Volume: theory against experiment

Ba4Ge3S9Cl2 (P63): calculated: GGA-PBE 29.34 Å³/atom; r2SCAN meta-GGA 28.65 Å³/atom; PBE0 28.86 Å³/atom | expt.: 27.96 Å³/atom (293 K, diffraction)
Sr7Cu44As23 (Fm-3m): calculated: r2SCAN meta-GGA 15.63 Å³/atom | expt.: 15.87 Å³/atom (295 K, diffraction)
B2 ScCo: calculated: HSE06 hybrid DFT 16.71 Å³/atom; GGA-PBE 15.23 Å³/atom; DFT-LDA 13.99 Å³/atom | expt.: 15.55 Å³/atom (diffraction)
K2AgVSe4 (Fddd): calculated: SevenNet-0 (machine-learned potential) 30.5 Å³/atom; GGA-PBE 30.2 Å³/atom; GGA-PBEsol 27.66 Å³/atom | expt.: 28.67 Å³/atom (diffraction)